First-principles data

IrCsF6 (R-3m), +0.75% strain applied along the [0001] axis / vdW-DF-C09 / electron spin polarization in an energy window around EF -100 % / highest spin magnetic moment among all atomic sites 1.167 Bohr magnetons
Sn3V2S6Se4 (P3m1) / r²SCAN+D3(BJ) / lattice parameter along the a axis 3.595 Å / c lattice constant 29.77 Å / crystallographic density Dx 4.815 g/cc / average nearest-neighbor distance 2.528 Å / minimum first-shell coordination distance d_min of Se 2.580 Å / longest center-to-vertex distance in the Se coordination polyhedron 2.649 Å
Al3PdSr (I4mm) / PET-OMat-S (machine-learned potential) (remark: without LO-TO splitting) / highest optical phonon frequency at Γ 288 1/cm
Pd4MnSc5 (P4/mmm) / HISS / calculated VBM–CBM gap 0.00 eV
SnMg3Ag2Zr2 (Fmmm), lattice parameters set to Zr2Ag2In3Sn values / rMS-RPBEl / N(E) within ~0.2 eV of EF 0.640 states/eV per atom
α-PtTi, biaxially strained by -2% in the (100) plane / PET-MAD-S 1.6 (machine-learned potential) / E(ε) − E(0) 14.45 meV per atom / mean in-plane stress (negative in compression) -7.932 GPa
CdAg2SiSe2Te2 (Fmm2), biaxially strained by +1% in the (001) plane / HSE06 / longest center-to-vertex distance in the Se coordination polyhedron 2.785 Å / strain along the (001) plane normal -1.312 %
ordered MgS0.25Se0.75 (Pmm2) / DD-PBE0 / calculated VBM–CBM gap 4.26 eV
C6H8N8O8 (C2/m) / vdW-DF3-opt2 / calculated Eg^dir 1.461 eV
CS2 (Pa-3), pressurized to 1.5 GPa / r²SCAN+D4 (remark: doubtful: it includes the strain energy of another functional's geometry) / relative enthalpy ΔH vs. the Pnma polymorph 6.41 meV per atom
Hf2TeSH2Br2 (Pm) / MGGAC / calculated Eg^dir 2.179 eV
CrZnO2 (Cmmm) / LDA+U / total magnetic moment per atom 0.00 Bohr magnetons per atom
Ru4VSc3 (R-3m) / SevenNet-0 (machine-learned potential) / formation energy -0.52 eV/atom
AgNiPd6 (P4/mmm) / WC / N(E) within ~0.2 eV of EF 1.510 states/eV per atom / electron spin polarization in an energy window around EF -39.95 % / highest spin magnetic moment among all atomic sites 0.788 Bohr magnetons
Al2CoIr (P4/mmm) / PBEsol / calculated VBM–CBM gap 0.00 eV
Ni3Ta (P6_3/mmc) / HSE06 / calculated VBM–CBM gap 0.00 eV
AsFCl2 (Cm), pressurized to 1 GPa / rev-vdW-DF2 / lattice parameter along the a axis 5.878 Å / lattice parameter b 10.41 Å / c lattice constant 4.074 Å / crystallographic density Dx 2.938 g/cc / average nearest-neighbor distance 2.036 Å / minimum first-shell coordination distance d_min of Cl 2.246 Å
NiCo2TiSi5 (P3m1) / r2SCAN / crystallographic density Dx 5.102 g/cc / average nearest-neighbor distance 2.299 Å / lattice parameter along the a axis 3.829 Å / c lattice constant 9.354 Å / mean bond length between the Ti site and its 10 nearest neighbours 2.583 Å
ordered Mg0.6Hg0.4Se0.2Te0.8 (R3m) / r2SCAN / formation energy -0.75 eV/atom
Pt3CaB (P4mm) / PBEsol / N(E) within ~0.2 eV of EF 0.335 states/eV per atom / Voigt–Reuss–Hill shear modulus 38.74 GPa / Young's modulus E in the Hill approximation 108.4 GPa / elastic stiffness constant C11 249.2 GPa / elastic stiffness constant C12 145.3 GPa / elastic stiffness constant C13 144.0 GPa
C16H4Cl4N4 (P-1), at 0.5 GPa / rVV10 (remark: doubtful) / hole effective mass (harmonic mean over directions) 1.267 mₑ
gamma-MgH2 (Pbcn), +1.6% uniaxial strain along [010] / r²SCAN+D4 / calculated VBM–CBM gap 4.38 eV
HgMnI2 (C2/m) / PBEsol+U / total magnetic moment per atom 0.00 Bohr magnetons per atom
Ga2CS (I-42d) / TASK / average electron effective mass 0.34 mₑ
GaFe3Ge2 (P6/mmm) / PET-OMat-S (machine-learned potential) / Voigt–Reuss–Hill shear modulus 76.08 GPa / Young's modulus E in the Hill approximation 190.2 GPa / elastic stiffness constant C11 264.5 GPa / elastic stiffness constant C12 99.30 GPa / elastic stiffness constant C13 40.57 GPa / elastic stiffness constant C33 258.2 GPa
Ni2KIO6 (R3) / PBEsol (remark: not the ground state; doubtful: the run may have ended in a false, metastable or unconverged electronic or spin state) / elastic stiffness constant C11 1.35 GPa / elastic stiffness constant C12 -75.58 GPa / elastic stiffness constant C13 -143.7 GPa / elastic stiffness constant C33 -88.96 GPa / elastic stiffness constant C44 25.24 GPa / highest spin magnetic moment among all atomic sites 1.529 Bohr magnetons
RhFeZr2 (Cmmm) / mBEEF / total magnetic moment per atom 0.22 Bohr magnetons per atom
W2ZnLu2Pb2O12 (R-3) / HSE06 / calculated VBM–CBM gap 3.70 eV
C6H8N10O10 (P-1) / HSE06+D3 / atomic volume 10.1 Å³/atom [observed: volume = 10.11 Å³/atom (173 K, diffraction)]
ordered In0.875Al0.125P (Amm2) / r2SCAN / hole effective mass (harmonic mean over directions) 0.205 mₑ
SnLa4AsTe2 (P2/m) / PBEsol / bulk modulus 59 GPa
C4H5BrClN3 (P-1), pressurized to 1 GPa / HSE06+D3(BJ) / calculated Eg^dir 3.358 eV